Computed values

rhombohedral CdAlSbSe (R3m) ((0001) plane strained biaxially by -2%) was studied in CAM-B3LYP (remark: without LO-TO splitting), where its highest Γ-point phonon frequency equals 352 cm⁻¹.
orthorhombic lithium aluminate (Pna21) was studied in DFT-r2SCAN, where its atomic volume equals 10 A^3/atom. Experiment gives LiAlO2 (P41212) a volume of 10.52 Å³/atom (diffraction).
tetragonal LiCd2InSe4 (I-42m) was studied in DFT-PBEsol, where its conduction-band effective mass equals 0.13 mₑ.
Within PET-OMAD-S (machine-learned potential), Ag2CdGeTe2Se2 (C2) (-0.75% biaxial strain in the (100) plane) is found to have a lowest optical-branch frequency at the BZ center (negative for an imaginary mode) of 25.07 cm⁻¹.
Within MACE-MPA-0 (machine-learned potential), monoclinic Pb2SnSeS2 (C2/c) is found to have a lowest optical-branch frequency at the BZ center (negative for an imaginary mode) of -95.39 cm⁻¹.
orthorhombic Na2AgF3 (Immm) was studied in RPA@r²SCAN, where its E_f equals -2.3 eV atom⁻¹.
Within DFT-PBEsol, orthorhombic ordered LuIn0.5Ga0.5N2 (Amm2) is found to have an incompressibility of 137 GPa.
rhombohedral AuCNS (R3m) was studied in DFT-PBEsol, where its hole effective mass mh* harmonically averaged over directions equals 0.519 mₑ.
Within DFT-PBEsol, tetragonal Sc3Ni2Hg (P4/mmm) is found to have an atomic volume of 17 A^3/atom.
rhombohedral tantalum disulfide (R-3m) was studied in rVV10, where its lowest optical-branch frequency at the BZ center (negative for an imaginary mode) equals 204.8 cm⁻¹.
Within DFT-r2SCAN, orthorhombic Sc3SbTe2 (Immm) is found to have an E_f of -1.3 eV atom⁻¹.
Within rVV10, trigonal Sn3Se4Te2 (P-3m1) is found to have an atomic volume of 29 A^3/atom.
In2Ga4PSb5 (P3m1) was studied in DFT-PBEsol, where its lowest optical-branch frequency at the BZ center (negative for an imaginary mode) equals 25.35 cm⁻¹.
trigonal LuZr3Al8 (P3m1) was studied in DFT-PBEsol (remark: without LO-TO splitting), where its highest Γ-point phonon frequency equals 475 cm⁻¹.
InGa2Al3Sb6 (P3m1) (-2% biaxial strain in the (11-20) plane) was studied in DFT-r2SCAN, where its strain component in the direction normal to (11-20) equals 1.299 %.
B2 TiRh (Pm-3m) was studied in DFT (LDA) (remark: without LO-TO splitting), where its highest Γ-point phonon frequency equals 195 cm⁻¹.